Calculated properties

With PBEsol, we obtain for GaBP2 in P-4m2 ((001) in-plane biaxial strain of -1%) an out-of-plane strain normal to (001) of 0.646 %.

With r2SCAN, we obtain for B2 YZn (-3% uniaxial strain parallel to [001]) an electronic density of states near the Fermi level (within about 0.2 eV) of 0.905 states/eV per atom, a mean Fermi velocity ⟨vF⟩ of 3.665 10⁵ m/s, an intraband plasma frequency ωp (isotropic average) of 4.442 eV, an intraband plasma frequency ωp (E ∥ ab) of 4.513 eV, an ωp ∥ c of 4.298 eV and a direction-averaged ρλ of 11.46 10⁻¹⁶ Ω m².

Calculations on boron nitride (BN) in P-6m2 with rev-vdW-DF2 yield an isotropic shear modulus μ (Hill approximation) of 95.01 GPa, an E_VRH of 231.9 GPa, an energy relative to wurtzite of -16.46 meV per atom and a Poisson's ratio (Hill) of 0.220. Measurements on BN (cubic, F-43m) find a shear modulus of 409 GPa and a Poisson's ratio of 0.15. Measurements on BN (phase not stated) find a Young's modulus of 33.8 GPa (ceramic, 298 K, perpendicular to grain).

With PBEsol, we obtain for MgZnSe2 in Cm a longitudinal wave speed cL in a polycrystal of 4.371 km/s, a transverse acoustic velocity vT in polycrystalline form of 2.132 km/s and a ΘD (elastic) of 246.3 K.

Calculations on magnesium oxide (MgO) ((001) in-plane biaxial strain of -1.2%) with PBEsol (remark: without LO-TO splitting) yield a highest optical phonon frequency at Γ of 423 cm-1. Experiment gives unstrained MgO (rocksalt, Fm-3m) a highest zone-centre phonon of 396 cm⁻¹ (single crystal, 300 K, infrared spectroscopic ellipsometry).

With MEAM (force field), we obtain for 2H-silicon carbide in P63mc ((11-20) in-plane biaxial strain of -1.6%) an energy difference ΔE with respect to the unstrained lattice of 8.803 meV per atom and a direction-averaged in-plane stress σip (positive for tension) of -8.641 GPa.

With PBE, we obtain for B2 IrAl (remark: doubtful) an electronic density of states near the Fermi level (within about 0.2 eV) of 0.288 states/eV per atom and a mean Fermi velocity ⟨vF⟩ of 4.367 10⁵ m/s.

With PBEsol, we obtain for Cd4SeTe3 in P-4m2 (remark: doubtful) a volume of 32.6 Å3/atom.

Calculations on SrMgSi in P-6m2 (on the lattice of SrAlSi) with PBEsol yield a mean NN distance of 2.757 Å and a mean bond length between the Mg site and its 3 nearest neighbours of 2.448 Å.

With PBEsol, we obtain for B3N2P in I-4m2 a calculated band gap Eg of 1.14 eV.

Calculations on zircon-type hafnium silicate with PBEsol yield an isotropic shear modulus μ (Hill approximation) of 109.2 GPa, an E_VRH of 282.9 GPa, a second-order elastic constant C11 of 433.4 GPa, a second-order elastic constant C12 of 70.39 GPa and a second-order elastic constant C13 of 151.0 GPa. Measurements on it find a Young's modulus of 297 GPa (powder, nanoindentation).

With PET-OMat-S (machine-learned potential), we obtain for InBN2 in P-4m2 a volume of 10.2 Å3/atom.

Calculations on Na4IF3 in Pm-3m with WC (remark: doubtful: it includes the strain energy of another functional's geometry) yield an E_mix (ref. NaI and NaF, both Fm-3m) of 342.8 meV per atom.

Calculations on Al4Sb3P in P-43m with HSE06 yield a calculated band gap Eg of 1.54 eV.

Calculations on Y3ZrB8 in P6/mmm with PBEsol yield an electronic density of states near the Fermi level (within about 0.4 eV) of 0.271 states/eV per atom, an isotropic shear modulus μ (Hill approximation) of 176.2 GPa, an E_VRH of 403.1 GPa, a second-order elastic constant C11 of 419.6 GPa, a second-order elastic constant C12 of 47.57 GPa and a second-order elastic constant C13 of 100.3 GPa.

Calculations on Ti2RuAl5 in P4/mmm with PBE yield an electronic density of states near the Fermi level (within about 0.2 eV) of 0.844 states/eV per atom.

Calculations on Li2AgGe in F-43m with PBEsol yield a K0 of 60 GPa.

Calculations on potassium bromide (KBr) in Pm-3m with PBEsol yield an isotropic shear modulus μ (Hill approximation) of 9.67 GPa, an E_VRH of 24.71 GPa, a second-order elastic constant C11 of 44.02 GPa, a second-order elastic constant C12 of 5.72 GPa and a second-order elastic constant C44 of 5.89 GPa. In experiments on KBr (Fm-3m), the shear modulus is 7.85 GPa. In experiments on KBr (cubic, Fm-3m), the Young's modulus is 26.9 GPa (single crystal).

With r2SCAN, we obtain for Li3Sb in Fm-3m (+1.6% biaxial strain in the (001) plane, other dimensions held) a directionally averaged hole effective mass (harmonic mean) of 0.298 m₀, an energy difference ΔE with respect to the unstrained lattice of 1.921 meV per atom and a direction-averaged in-plane stress σip (positive for tension) of 1.155 GPa.

With r2SCAN, we obtain for vanadium (V) in Im-3m ((001) in-plane biaxial strain of -0.5%) a ρ0λ within the basal plane of 3.486 10⁻¹⁶ Ω m², a ρλ product along [001] of 3.547 10⁻¹⁶ Ω m², an energy difference ΔE with respect to the unstrained lattice of 0.504 meV per atom and a direction-averaged in-plane stress σip (positive for tension) of -1.203 GPa.

Calculations on NaNCO in R3m (P = 7.5 GPa) with r2SCAN yield an electron band mass of 0.60 m₀.

Calculations on ordered Hf0.25Zr0.75N in P-6m2 with PBEsol yield an electronic density of states near the Fermi level (within about 0.2 eV) of 0.281 states/eV per atom, an isotropic shear modulus μ (Hill approximation) of 164.7 GPa, an E_VRH of 410.1 GPa, a second-order elastic constant C11 of 516.0 GPa, a second-order elastic constant C12 of 147.8 GPa and a second-order elastic constant C13 of 134.7 GPa.

With PBEsol, we obtain for AlB2N3 in I-4m2 an isotropic shear modulus μ (Hill approximation) of 221.8 GPa, an E_VRH of 534.5 GPa, a second-order elastic constant C11 of 670.9 GPa, a second-order elastic constant C12 of 40.30 GPa and a second-order elastic constant C13 of 173.2 GPa.

With PBEsol+D3(BJ), we obtain for potassium fluoride (KF) in Fm-3m ((001) in-plane biaxial strain of +2%) an energy difference ΔE with respect to the unstrained lattice of 4.143 meV per atom and a direction-averaged in-plane stress σip (positive for tension) of 1.779 GPa.